* BaRh3Zn2 [P6/mmm, #191]: PET-OMat-S (machine-learned potential) elastic stiffness c44 48.90 GPa, Voigt-Reuss-Hill Poisson ratio ν_VRH 0.308, speed of sound (longitudinal, polycrystalline) 4.397 km/s, aggregate shear-wave velocity V_S 2.315 km/s, Θ_D (elastic) 290.5 K
* Zr8In4Cd3Ga [I4/mmm], -0.5% uniaxial strain along [001]: DFT (r2SCAN) mean density of states in a window of roughly ±0.4 eV centred on E_F 0.689 states/eV per atom, strain energy per atom 0.123 meV/atom, uniaxial stress σ (positive in tension) -0.401 GPa
* Pt10NiPd [P2/m, #10]: EAM (force field) (remark: without LO-TO splitting) highest Γ-point phonon frequency 202 cm⁻¹
* C4H10F4SnS2 [P21/c, #14]: rVV10 electron effective mass 3.02 m_e
* Pb2Cd2SeTe3 [I4/mmm]: PET-MAD-S 1.6 (machine-learned potential) bulk modulus 44 GPa
* Cr3GaC2 [P63/mmc, #194]: AM05 mean density of states in a window of roughly ±0.4 eV centred on E_F 0.997 states/eV per atom, spin polarisation in the vicinity of the Fermi level 15.30 %, largest local magnetic moment (spin contribution) 1.159 Bohr magnetons
* Lu2ScInN [P4/mmm]: DFT (PBEsol) computed E_g 0.0 eV
* Zr3Co2Sn3 [P-62m]: DFT (PBEsol) V/N 19 A^3/atom
* Ti4Fe [I4/m, #87]: SevenNet-0 (machine-learned potential) V/N 15 A^3/atom
* C8H6BrN3O2 [P-1, #2], biaxially strained by +2.4% in the (001) plane, cell otherwise fixed: r²SCAN+D3(BJ) computed E_g 3.1 eV
* Sr2IrGe [R3m]: DFT (PBEsol) formation energy per atom -0.5 eV atom⁻¹
* TiRuRhIn [F-43m, #216]: PET-OMat-S (machine-learned potential) (remark: without LO-TO splitting) highest Γ-point phonon frequency 203 cm⁻¹
* HgWO4 [C2/c]: DFT (r2SCAN) V/N 14 A^3/atom; vs experimental value: volume = 13.47 Å³/atom (295 K, diffraction)
* C2H4N2Se2 [P21/c, #14]: HSE06+D3 shortest H–neighbor distance in the first coordination shell 1.028 angstrom, distance from hydrogen to the furthest atom in its first coordination sphere 1.085 angstrom
* HfSnO4 [C2/m]: DFT (r2SCAN) mean distance between the Sn site and its first-shell neighbors 1.942 angstrom
* BaLi4Sb2 [R-3m, #166]: hybrid DFT (HSE06) computed E_g 1.0 eV